DFT results

With PBE0@PBE, we obtain for ordered Mg0.5Zn0.5O (R-3m) (uniaxial strain ∥ [0001]: +2.4%, transverse dimensions constant) a calculated smallest direct gap of 4.983 eV. Experimentally, Mg0.5Zn0.5O (alloy, P63mc) has a band gap of 4.5 eV (film).